{"compound": "KSr2NF2", "space_group": "P-3m1", "method": "r²SCAN", "atomic volume [Å3/atom]": 18.8}
{"compound": "W3TeF16", "space_group": "#1", "method": "a fit to the RPA's screening (on r2SCAN's bands)", "inverse screening length μ [Å⁻¹]": 1.29}
{"compound": "orthorhombic Ba2SiO4", "space_group": "Pnma", "method": "r²SCAN", "bulk modulus B_0 [GPa]": 80}
{"compound": "CrSb2O14S2", "space_group": "#148", "method": "r²SCAN", "net spin moment [Bohr magnetons per atom]": 0.00}
{"compound": "PbO2", "space_group": "Pbca", "method": "r²SCAN", "atomic volume [Å3/atom]": 14.7, "measured": "PbO2 (P42/mnm): volume = 13.88 Å³/atom (diffraction)"}
{"compound": "In2Ba3O6", "space_group": "#139", "method": "r²SCAN", "bulk modulus B_0 [GPa]": 100}
{"compound": "Zr10ON10", "space_group": "#156", "method": "r²SCAN", "shear modulus [GPa]": 111, "tensile modulus [GPa]": 278}
{"compound": "AlGa3Ni3", "space_group": "#160", "method": "r²SCAN", "net spin moment [Bohr magnetons per atom]": 0.00}